B3LYP gives Li3BO3 in P21/c a volume of 8.8 Å³/atom. Experimentally, it has a volume of 8.74 Å³/atom (diffraction).